[r²SCAN+D3(BJ)] MgTiN2 in R-3m: theoretical band gap = 0.63 eV
[HSE06+D3(BJ)] Ta7Se12 in C2/m: N(E) within ~0.4 eV of EF = 0.325 states/eV per atom
[SCAN+rVV10] HfTiS4 in C2/m, free-standing 2D crystal, layer number N = 1 (remark: doubtful: it includes the strain energy of another functional's geometry): heat of formation = -1.63 eV atom⁻¹
[r²SCAN-L] In3GaAs2Sb2 in C2/m: N(E) within ~0.2 eV of EF = 0.459 states/eV per atom
[optB86b-vdW] PtPd2Ni5Si4 in Pm, arsenic incorporated on the silicon sublattice (next to 5 Ni, 2 Pd and 2 Pt), sublattice concentration 1/8 (remark: doubtful: it includes the strain energy of another functional's geometry): substitution energy E_sub = 1.09 eV
[PBEsol] Ga2Al2NP3 in P3m1: Hill-averaged shear modulus GH = 48.84 GPa, E_Hill = 125.7 GPa, elastic tensor component C11 = 160.6 GPa, elastic tensor component C12 = 68.78 GPa, elastic tensor component C13 = 53.95 GPa, elastic tensor component C33 = 210.5 GPa
[PBEsol] (100) Zn5S4Se surface in I-4m2, 5.7 Å thin film: surface energy γ = 0.53 J/m2
[PBEsol] (100) TiNb3C2N2 surface in I4/mmm, 8.8 Å thin film: workfunction = 3.46 eV
[PBEsol] (110) HfTi2Se surface in Cmcm, 9.9 Å thin film: workfunction = 3.38 eV
[HISS] RhBr3 in C2/m, free-standing 2D crystal, 4-layer stack: electron effective mass m* = 2.23 m_e
[PBEsol] Sr2CuP2O8 in C2/m (remark: not the ground state): length of lattice vector a = 11.49 Å, length of lattice vector b = 5.071 Å, c lattice constant = 6.553 Å [measured: a = 11.51, b = 5.07, c = 6.57 Å (on the paper's own axes)]
[PBEsol] MgAc2NiO6 in Fm-3m: theoretical widest DOS gap near the Fermi level EF = 0.934 eV, theoretical energy gap between occupied and unoccupied states = 0.934 eV
[r²SCAN+rVV10] RhPoBr in C2/m: electron effective mass m* = 0.34 m_e
[r2SCAN] HgZnTe2 in I-42d, antimony incorporated on the tellurium sublattice, sublattice concentration 1/16: length of lattice vector a = 6.321 Å, c lattice constant = 12.68 Å, ⟨d⟩ from the doped site to its 4 NNs = 2.664 Å, relative change in mean atomic volume = -0.297 %
[MACE-MPA-0 (machine-learned potential)] Fe2Al3Si in Fd-3m, platinum incorporated on the iron sublattice, sublattice concentration 1/8: substitution energy E_sub = -0.56 eV
[r²SCAN+D3(BJ)] CdI2-type HfTe2, tin incorporated on the hafnium sublattice, sublattice concentration 1/9: N(E) within ~0.4 eV of EF = 0.228 states/eV per atom